Simulation summary

We ran DFT-HSE06 on tetragonal As1 Br2 Cl1 Sr3 in #123 and found that its enthalpy of formation is -2.10 eV atom⁻¹.

When hexagonal Al1 Pd2 Y1 in #194 (at 9 GPa) is calculated with vdW-DF3-opt1, the V/N is 17.2 Å³/atom.

We ran rMS-RPBEl on Nb2CSi in Pmm2 (on the lattice of W2CSi) and found that its calculated electronic band gap is 0.00 eV.

We ran DFT-r2SCAN on tetragonal Ag3 Cu1 Zn4 in #123 and found that its V/N is 14.7 Å³/atom.

We ran BEEF-vdW on orthorhombic H1 Rb1 S1 in #36 (at 3 GPa) and found that its enthalpy relative to the Cmcm phase is 13.60 meV/atom.

When hexagonal La1 Pb1 Pd1 in #186 is calculated with DFT (LDA), the electronic DOS in a window of about ±0.2 eV centered on the Fermi energy is 0.603 states/eV per atom.

We ran r2SCAN+rVV10+SOC on cubic Be1 Te4 Zn3 in #215 (-1.5% biaxial strain in the (001) plane) and found that its calculated electronic band gap is 1.91 eV.

When cubic Ni1 Si1 Ta1 in #216 (at 10 GPa) is calculated with DFT-PBEsol, the lowest zone-center optical phonon frequency (negative if imaginary) is 260.4 cm-1, the λep is 1.043 and the electronic mean free path at room temperature is 1.833 nm.

When Ba2ZrSnO6 in R-3 is calculated with DFT-HSE06 (remark: doubtful), the ΔH_mix relative to BaSnO3 (R-3c) and BaZrO3 (R-3c) is -23.27 meV/atom.

We ran DFT-PBEsol on orthorhombic As1 B4 P1 Sb2 in #25 and found that its bulk modulus B0 is 126 GPa.

We ran DFT (LDA) on hexagonal C2 Ti1 V1 in #187 and found that its electronic DOS in a window of about ±0.2 eV centered on the Fermi energy is 0.343 states/eV per atom and its mean magnitude of the group velocity on the Fermi surface is 4.379 10⁵ m/s.

We ran PET-OMAD-S (machine-learned potential) on monoclinic ordered In0.5Ga0.5As0.75P0.25 in #5 and found that its enthalpy of formation is -0.26 eV atom⁻¹.

We ran DFT-PBEsol on tetragonal Cu1 Ga2 V1 in #123 and found that its Debye temperature derived from elastic moduli is 448.1 K.

We ran rVV10 on hexagonal B1 Br3 in #176 and found that its V/N is 29.4 Å³/atom. Experiment gives B1 Br3 (P63/m) a volume of 30.65 Å³/atom (diffraction).

When trigonal ordered ZnS0.25Se0.5Te0.25 in #156 is calculated with Stillinger-Weber (force field), the V/N is 23.7 Å³/atom.

When SbAlSe3 in R3m is calculated with DFT (LDA) (remark: doubtful: the gap is so narrow that the bands may be inverted), the orientationally averaged effective hole mass (harmonic average) is 0.234 m0.